Simulation summary

Compound, Symmetry, System, Functional, Remark, Result, measured
Ta3W, "Cmcm, No. 63", -, MS-B86bl, -, average DOS within approximately ±0.2 eV of the Fermi level 0.992 states/eV per atom, -
Na5LiO6, "R32, No. 155", -, AM05, -, mean clamped-ion dielectric constant 2.605; mean long-wavelength refractive index 1.614; birefringence (n_e − n_o) 0.170, -
Sc2GeSe, "R-3m, No. 166", +2.25% [0001]/[1-100] shear strain, HISS, without LO-TO splitting, top zone-centre optical mode 278 cm-1, -
CsRbKSb, "F-43m, No. 216", -, PBEsol, -, Poisson's ratio (Voigt–Reuss–Hill average) 0.249; isotropic aggregate V_P 2.510 km s⁻¹; shear sound speed (polycrystalline) 1.451 km s⁻¹; θ_D from the mean sound velocity 139.2 K, -
BaPb2Te3, P-3m1, -, HSE06, -, heat of formation -0.97 eV/atom, -
α-AgGaO2, "R-3m, No. 166", 5 GPa, PET-OMat-S (machine-learned potential), -, volume per atom 12.1 Å³/atom, "AgGaO2 (Pna21) at ambient pressure: volume = 13.59 Å³/atom (293 K, diffraction)"
ZrMoN, "P4/nmm, No. 129", -, PBEsol, -, (ρλ)_ab 12.08 10⁻¹⁶ Ω m²; ρ_0λ along c 10.62 10⁻¹⁶ Ω m²; Poisson's ratio (Voigt–Reuss–Hill average) 0.266; isotropic aggregate V_P 7.362 km s⁻¹; shear sound speed (polycrystalline) 4.158 km s⁻¹; θ_D from the mean sound velocity 583.0 K, -
AlB2N3, "I-4m2, No. 119", "(110) biaxial strain, ε = +0.75%", SevenNet-0 (machine-learned potential), -, E_strain 1.181 meV atom⁻¹; average in-plane stress (σ_xx + σ_yy)/2 (tensile > 0) 3.400 GPa, -
Ru3Al5, "Pmm2, No. 25", -, PBEsol, -, ρ 6.447 g/cc; mean NN distance 2.539 Å; cell parameter a 2.955 Å; unit-cell edge length b 7.177 Å; unit cell dimension c 5.321 Å; mean distance between the ruthenium site and the 12 closest atoms 2.717 Å, -
In2Y6Ga3Si, "I4mm, No. 107", -, SevenNet-l3i5 (machine-learned potential), -, bulk elastic modulus 65 GPa, -
CO, "Pnma, No. 62", -, PBEsol+D3(BJ), doubtful: it relaxed to a cell whose proportions differ from the given one's by over 8%, lowest optical phonon frequency at Γ (imaginary shown as negative) 22.54 cm-1, -
RbKAuAs, Ama2, -, PET-MAD-S 1.6 (machine-learned potential), -, volume per atom 31.3 Å³/atom, -
Ca3CdO4, "Pmmm, No. 47", -, PBEsol, -, volume per atom 13.3 Å³/atom, -
ordered Ti0.5Zr0.5Cu, "P4mm, No. 99", lattice parameters set to HfZrCu2 values, HSE06, -, average DOS within approximately ±0.2 eV of the Fermi level 0.528 states/eV per atom; mean Fermi speed 4.483 10⁵ m/s, -
RbCO3, "R-3c, No. 167", -, HSE06, -, heat of formation -1.25 eV/atom, -
InAlPBi, P-4m2, -, PET-OMAD-S (machine-learned potential), -, bulk elastic modulus 52 GPa, -
FePt, "P4/nmm, No. 129", -, r2SCAN, doubtful: it relaxed to a cell whose proportions differ from the given one's by over 8%, average DOS within approximately ±0.2 eV of the Fermi level 0.624 states/eV per atom; mean Fermi speed 4.079 10⁵ m/s; spin polarization ratio near the Fermi energy -62.73 %; maximum local spin moment 3.128 μ_B, FePt (P4/mmm): ordered moment = 2.8 μB (for Fe)
La2W4SiGe3C2, "I4mm, No. 107", -0.8% uniaxial deformation along [110], r2SCAN, -, cell parameter a 5.980 Å; unit cell dimension c 11.24 Å; ρ 10.60 g/cc; mean NN distance 2.348 Å; minimum distance from Si to its nearest neighbors 2.499 Å; distance from Si to its farthest first-shell neighbor 2.579 Å, -
Nb2Ti3Ir, "R-3m, No. 166", -, LDA, -, average DOS within approximately ±0.2 eV of the Fermi level 1.006 states/eV per atom, -
LaRuCoAs2, "I-4m2, No. 119", lattice parameters set to SrRuCoAs2 values, r2SCAN+SOC, -, calculated band-gap energy 0.00 eV, -
ordered Al0.5Ga0.5P, "P-4m2, No. 115", 2:2 superlattice, PET-OMat-S+D3(BJ) (machine-learned potential), -, average κ_L at room temperature 42.07 W m⁻¹ K⁻¹; 300 K lattice thermal conductivity (LTC) transverse to the c axis 47.50 W m⁻¹ K⁻¹; phonon thermal conductivity along the c-axis at room temperature 31.19 W m⁻¹ K⁻¹; average κ_L at room temperature (isotopically pure) 43.22 W m⁻¹ K⁻¹, -
Nb2Ni3Co, "R-3m, No. 166", 2.5 GPa, HSE06, -, calculated band-gap energy 0.00 eV, -
PbSiS4, I-4, on the lattice of GeSiS4, r2SCAN, -, mean NN distance 2.174 Å; mean distance between the lead site and the 4 closest atoms 2.509 Å, -
alpha-V2O5, "Pmmn, No. 59", "under biaxial strain of +3% in the (100) plane, other dimensions fixed", PBEsol, -, lowest optical phonon frequency at Γ (imaginary shown as negative) 68.81 cm-1; mean clamped-ion dielectric constant 5.231; mean long-wavelength refractive index 2.287, "unstrained V2O5 (Pmmn): electronic permittivity = 4, refractive index = 2.42"